Calculations on cubic VGaF3 in Pm-3m (under biaxial strain of +1% in the (001) plane) with r²SCAN yield a largest on-site spin moment of 2.374 μ_B, an elastic strain energy of 1.617 meV/atom and an average in-plane stress (tensile positive) of 1.816 GPa.
Calculations on monoclinic Co3PdNi4 in C2/m (under biaxial strain of -1% in the (100) plane) with GGA-PBEsol yield a calculated bandgap energy of 0.00 eV.
With AM05, we obtain for tetragonal Y2SO6 in I-42m a formation energy per atom of -2.69 eV per atom.
With PET-MAD-S 1.6 (machine-learned potential), we obtain for monoclinic Ag2HgPbS2Te2 in C2 (remark: without LO-TO splitting) a highest optical phonon frequency at Γ of 262 cm^-1.
Calculations on monoclinic Sc2In2N3F3 in C2 with PBEsol0 yield a lowest photon energy hν with α ≥ 10 μm⁻¹ of 4.212 eV, an optical reflectivity at a wavelength of 589 nm of 13.66 %, a real part of the complex refractive index at 589 nm of 2.173, an extinction coefficient at 589 nm of 0.000, a real part of the complex refractive index at 193 nm of 2.323 and an extinction coefficient at 193 nm of 1.185.
With r²SCAN, we obtain for cubic LiTiRhGe in F-43m (remark: without LO-TO splitting) a highest optical phonon frequency at Γ of 439 cm^-1.
Calculations on Lu6TeO12 in R-3 with r²SCAN yield a volume of 12.9 A^3/atom.
In the lab, unstrained CdS (P63mc) shows a volume of 25.12 Å³/atom (diffraction). With MACE-MPA-0 (machine-learned potential), we obtain for wurtzite cadmium(II) sulfide (under biaxial strain of -2% in the (10-10) plane) a volume of 25.9 A^3/atom.